Calculated properties

Compound; Symmetry; Method; Volume per atom [Å^3/atom]; observed
normal spinel magnesium aluminum oxide; -; revPBE; 9.9; volume = 9.42 Å³/atom (diffraction)
L12 ScAl3; Pm-3m; GGA-PBEsol; 16.9; -
SnCdTl2Se4; I-42m; PBE0; 29.1; -
Ti2InC; P63/mmc; r2SCAN, at 300 K with vibrations; 15.2; -
β-potassium hexafluoroaluminate; I4/m; rVV10; 15.2; -
Na3As-type sodium antimonide; -; BLYP; 30.6; volume = 29.48 Å³/atom (diffraction)
MnPt; P4/mmm; rVV10; 14.9; volume = 14.66 Å³/atom (diffraction)
nickel orthovanadate; Cmce; HSE; 10.7; volume = 10.70 Å³/atom (diffraction)
wurtzite zinc(II) oxide; -; RPBE; 12.8; volume = 11.80 Å³/atom (diffraction)
cubic perovskite potassium manganese trifluoride; -; r²SCAN; 14.7; volume = 14.70 Å³/atom (298 K, diffraction)
barium manganese fluoride; Cmc2_1; r2SCAN+U; 15.9; volume = 15.93 Å³/atom (255 K, diffraction)
chromium(III) sulphate; R-3; r²SCAN; 12.4; volume = 12.30 Å³/atom (diffraction)
C14 Laves phase NbFe2; P63/mmc; MACE-MPA-0 (a learned potential that was trained on PBE), at its own relaxed structure and not DFT's; 13.3; -
NaGe3P3; Pmc2_1; r²SCAN; 22.8; volume = 22.51 Å³/atom (93 K, diffraction)
alamosite (lead metasilicate); -; HSE06+D3; 14.5; volume = 14.79 Å³/atom (diffraction)
Ba3MgNb2O9; P-3m1; HSE; 13.6; volume = 13.65 Å³/atom (diffraction)
L12-ordered Pt3Co; -; MS2; 14.2; volume = 14.06 Å³/atom (diffraction)
Mn2CaO4 marokite; -; DFT-LDA; 10.1; volume = 10.82 Å³/atom (20 K, diffraction)
C15 Al2Lu; -; GGA-PBE; 19.4; -
GdN; Fm-3m; r2SCAN+D3; 15.2; volume = 15.62 Å³/atom (diffraction)
terbium manganite; Pnma; B3LYP; 11.8; volume = 11.49 Å³/atom (diffraction)
AlB2-type yttrium diboride; -; optB86b-vdW; 12.0; volume = 11.98 Å³/atom (diffraction)
spinel disodium tungstate; -; HSE06+D3; 13.1; volume = 13.59 Å³/atom (298 K, diffraction)
β-gallium(II) sulfide; -; SCAN; 22.3; volume = 21.57 Å³/atom (diffraction)